Computed values

tetragonal LuNi2Si2 (space group I4/mmm, tetragonal) (uniaxial [100] strain of -1%) was studied in PBEsol, where its lowest ω_opt(Γ) (< 0 if imaginary) equals 141.0 1/cm.
trigonal Sr3SSe2 (space group P-3m1, trigonal) was studied in LDA, where its Debye temperature from elastic wave velocities equals 294.8 K.
Within LDA, cubic Ag3VTe4 (space group P-43m, cubic) (remark: doubtful) is found to have a me* of 1.43 m_0.
orthorhombic Ni2SeO (space group Fmmm, orthorhombic) was studied in TM, where its mean atomic volume equals 13 Å3/atom.
tetragonal Ce2BiO2 (space group I4/mmm, tetragonal) was studied in PBEsol (remark: without LO-TO splitting), where its top zone-centre optical mode equals 421 1/cm.
tetragonal LaAuZn3 (space group I4mm, tetragonal) was studied in PBEsol, where its D(E) averaged from about 0.2 eV below to about 0.2 eV above EF equals 0.686 states/eV per atom, its polarization-averaged intraband plasma energy equals 5.415 eV, its intraband plasma energy for polarisation parallel to the basal plane equals 5.746 eV, its intraband plasma frequency ωp (E ∥ c) equals 4.682 eV, its bulk resistivity × MFP, directional mean equals 10.04 10⁻¹⁶ Ω m² and its (ρλ)_ab equals 8.671 10⁻¹⁶ Ω m².
Within PBEsol, rhombohedral InSbO3 (space group R3m, rhombohedral) is found to have a calculated energy gap of 2.7 eV.
Within PBEsol, trigonal AISe (space group P3m1, trigonal) is found to have a D(E) averaged from about 0.2 eV below to about 0.2 eV above EF of 0.186 states/eV per atom, an average electron speed at the Fermi level of 2.660 10⁵ m/s, a G_VRH of 9.96 GPa, an E_VRH of 28.05 GPa, a total energy with respect to the I-42d structure of 76.37 meV atom⁻¹ and a Poisson's ratio νH in the Hill approximation of 0.408.
tetragonal Zn2YSnN (space group P4/mmm, tetragonal) was studied in HSE06, where its D(E) averaged from about 0.2 eV below to about 0.2 eV above EF equals 0.091 states/eV per atom.
Within PET-OMAD-S (machine-learned potential), In3AlP2Sb2 (space group Cmm2) is found to have a G_VRH of 23.73 GPa, an E_VRH of 62.08 GPa, a Poisson's ratio νH in the Hill approximation of 0.308, a calculated Vickers hardness (empirical relation) of 3.583 GPa, an isotropic aggregate VP of 4.151 km s⁻¹ and a vt (polycrystal) of 2.185 km s⁻¹.
Within r2SCAN+rVV10, orthorhombic Ca3Sn2O7 (space group Cmmm, orthorhombic) is found to have a me* of 0.31 m_0.
Within SCAN0, monoclinic Rb4RhO4 (space group C2/m, monoclinic) is found to have a calculated energy gap of 3.5 eV.
BaTi2N3 (space group Immm) (on the lattice of CaTi2N3) was studied in r2SCAN, where its electrical resistivity at 300 K equals 25 μΩ·cm.
Within optB88-vdW, galena (lead sulphide) (space group Fm-3m, cubic) (uniaxial [110] strain of +0.5%) (remark: without LO-TO splitting) is found to have a top zone-centre optical mode of 42 1/cm. When unstrained PbS (Fm-3m) is measured, the highest zone-centre phonon is 65 cm⁻¹ (at 300 K).
Within r2SCAN, rhombohedral Ga2Al3Sb5 (space group R3m, rhombohedral) is found to have a calculated energy gap of 0.9 eV.
trigonal Ru2TaNbN4 (space group P3m1, trigonal) was studied in PBEsol, where its mean atomic volume equals 12 Å3/atom.
YPd5Te (space group P4/mmm) was studied in r2SCAN (remark: doubtful: two programs disagree under PBEsol), where its c equals 7.345 Å.
monoclinic Cd3In2GaP3Se3 (space group Cm, monoclinic) ((010) in-plane biaxial strain of +0.8%) was studied in r2SCAN, where its E_strained − E_unstrained equals 1.211 meV atom⁻¹ and its average of the two in-plane principal stresses (tension taken as positive) equals 0.924 GPa.
Within optB88-vdW, D022 niobium trialuminide (space group I4/mmm, tetragonal) ((110) in-plane biaxial strain of -0.8%) (remark: without LO-TO splitting) is found to have a top zone-centre optical mode of 347 1/cm.
Hg5SSeTe3 (space group Cm) was studied in SevenNet-0 (machine-learned potential), where its mean atomic volume equals 34 Å3/atom.
Within r2SCAN+D3(BJ), H2SO4 (space group C2/c) (at 1.5 GPa) (remark: doubtful) is found to have a mean atomic volume of 10 Å3/atom. As measured, H2SO4 (C2/c) at ambient pressure has a volume of 11.15 Å³/atom (diffraction).
Within SevenNet-0 (machine-learned potential), monoclinic ZnCd2Al3Bi3Se3 (space group Cm, monoclinic) is found to have an E_f of -0.3 eV/atom.
α-VIr (space group Cmmm) (-1.5% uniaxial strain along [100], other dimensions held) was studied in HSE06, where its calculated energy gap equals 0.0 eV.
Within PBEsol, monoclinic CsRb5C2O6F2 (space group Pm, monoclinic) is found to have an E_f of -2.0 eV/atom.
hexagonal Ti3Cd (space group P6_3/mmc, hexagonal) was studied in r2SCAN+SOC, where its mean atomic volume equals 18 Å3/atom.
orthorhombic TaVGe (space group Fmmm, orthorhombic) was studied in HSE06, where its D(E) averaged from about 0.2 eV below to about 0.2 eV above EF equals 0.405 states/eV per atom.
Hf3Cu (space group P4/mmm) was studied in PET-OMat-S (machine-learned potential), where its lowest ω_opt(Γ) (< 0 if imaginary) equals 88.06 1/cm.
Within r2SCAN, monoclinic CaPb2SnTe4 (space group P2/m, monoclinic) (uniaxial [001] strain of +2.4%, laterally clamped) is found to have a calculated direct band gap of 0.832 eV.
Within MACE-MPA-0 (machine-learned potential), trigonal NbMo3C2N2 (space group P-3m1, trigonal) is found to have a B0 of 355 GPa.
tetragonal SrAu2O4 (space group I4_1/a, tetragonal) was studied in PET-OMat-S (machine-learned potential), where its directionally averaged lattice thermal conductivity κL at room temperature equals 10.73 W/(m K), its lattice contribution to the thermal conductivity normal to the c axis at room temperature equals 10.09 W/(m K), its lattice contribution to the c-axis thermal conductivity at room temperature equals 12.01 W/(m K) and its average κL at room temperature (isotopically pure) equals 10.75 W/(m K).
Within PBEsol, full-Heusler Fe2GaV ((001) in-plane biaxial strain of -1.5%) is found to have a calculated energy gap of 0.0 eV.
cubic YScCuNi (space group F-43m, cubic) (using the YScIrNi cell parameters) was studied in r2SCAN, where its D(E) averaged from about 0.2 eV below to about 0.2 eV above EF equals 0.694 states/eV per atom, its average electron speed at the Fermi level equals 4.939 10⁵ m/s, its maximum site-projected spin moment equals 0.000 μ_B, its polarization-averaged intraband plasma energy equals 5.379 eV and its bulk resistivity × MFP, directional mean equals 9.209 10⁻¹⁶ Ω m².